Compound, Space group, Method, Remark, Result, measured
RuCoCaO₆, "P312, No. 149", hybrid DFT (HSE06), -, maximum absolute site-projected moment within Ru spheres 0.54 Bohr magnetons, -
IrAlPdO₆, "P3̄1c, No. 163", hybrid DFT (HSE06), -, maximum absolute site-projected moment within Ir spheres 0.86 Bohr magnetons; maximum absolute site-projected moment within Pd spheres 0.16 Bohr magnetons; maximum absolute site-projected moment within O spheres 0.15 Bohr magnetons, -
C11H16Cl2CuN4, P-1, hybrid DFT (HSE06), -, maximum absolute site-projected moment within Cu spheres 0.69 Bohr magnetons, -
Mn2AsO6, P321, hybrid DFT (HSE06), -, maximum absolute site-projected moment within Mn spheres 3.40 Bohr magnetons, -
Mg14NiAlO16, P4/mmm, hybrid DFT (HSE06), -, maximum absolute site-projected moment within Ni spheres 0.91 Bohr magnetons, -
Nb₄LaS₈, "C2/m, No. 12", hybrid DFT (HSE06), -, maximum absolute site-projected moment within Nb spheres 0.43 Bohr magnetons, -
PbCu(CO3)2, P-1, hybrid DFT (HSE06), -, maximum absolute site-projected moment within Cu spheres 0.78 Bohr magnetons, -
C₆H₁₆Cu₂N₂O₁₂, "P1̄, No. 2", hybrid DFT (HSE06), -, maximum absolute site-projected moment within Cu spheres 0.75 Bohr magnetons, -
IrScSr₂O₆, "C2/m, No. 12", hybrid DFT (HSE06), -, maximum absolute site-projected moment within Ir spheres 0.92 Bohr magnetons; maximum absolute site-projected moment within O spheres 0.12 Bohr magnetons, -
NiMnO₂H₂Cl₂, "P3m1, No. 156", hybrid DFT (HSE06), -, maximum absolute site-projected moment within Mn spheres 4.21 Bohr magnetons; maximum absolute site-projected moment within Ni spheres 1.71 Bohr magnetons; maximum absolute site-projected moment within Cl spheres 0.11 Bohr magnetons, -
RuZnTlF₆, "Imma, No. 74", hybrid DFT (HSE06), -, maximum absolute site-projected moment within Ru spheres 0.65 Bohr magnetons, -
CrTaO4, P2/c, hybrid DFT (HSE06), -, maximum absolute site-projected moment within Cr spheres 2.47 Bohr magnetons, -
CuRb₂Cl₄, "P4/mmm, No. 123", hybrid DFT (HSE06), -, maximum absolute site-projected moment within Cu spheres 0.62 Bohr magnetons, -
Mg₃YCs₂F₁₂, "R3̄m, No. 166", hybrid DFT (HSE06), -, maximum absolute site-projected moment within F spheres 0.16 Bohr magnetons, -
VF₄, "I4/mmm, No. 139", hybrid DFT (HSE06), -, maximum absolute site-projected moment within V spheres 0.76 Bohr magnetons, -
9R-MnBaO₃, -, hybrid DFT (HSE06), -, maximum absolute site-projected moment within Mn spheres 2.61 Bohr magnetons, "MnBaO3 (P63/mmc): ordered moment = 1.31 μB (for Mn, 1.7 K, neutron powder diffraction)"
MgCoCm₂O₆, "P2₁/c, No. 14", hybrid DFT (HSE06), -, max abs(mCm) within atomic spheres 6.43 Bohr magnetons; maximum absolute site-projected moment within Co spheres 1.02 Bohr magnetons, -
CaFe₂O₁₀As₂, "C2/m, No. 12", hybrid DFT (HSE06), -, maximum absolute site-projected moment within Fe spheres 3.30 Bohr magnetons; maximum absolute site-projected moment within O spheres 0.13 Bohr magnetons, -
RbNa₂C₂O₆, "C2/m, No. 12", hybrid DFT (HSE06), -, maximum absolute site-projected moment within O spheres 0.11 Bohr magnetons, -
CrLaO₃, "Pnma, No. 62", hybrid DFT (HSE06), -, maximum absolute site-projected moment within Cr spheres 2.41 Bohr magnetons, "ordered moment = 2.49 μB (powder, for Cr, neutron diffraction)"
SrGd2Co2O7, P21, hybrid DFT (HSE06), "In HSE06's run a moment on Co fell from 1.56 to 0.14 μB. In many like cases that we examined, a state that kept its moment lay lower in HSE06, so this gap may be a higher state's, and far off", maximum absolute site-projected moment within Gd spheres 6.86 Bohr magnetons; maximum absolute site-projected moment within Co spheres 3.05 Bohr magnetons; maximum absolute site-projected moment within O spheres 0.12 Bohr magnetons, -
RbAg2VBr6, P1, hybrid DFT (HSE06), -, maximum absolute site-projected moment within V spheres 1.85 Bohr magnetons, -
Co₂Br₃Cl, "Pmm2, No. 25", hybrid DFT (HSE06), -, maximum absolute site-projected moment within Co spheres 2.60 Bohr magnetons, -
Nb₃CaO₈, "Cm, No. 8", hybrid DFT (HSE06), -, maximum absolute site-projected moment within Nb spheres 0.34 Bohr magnetons, -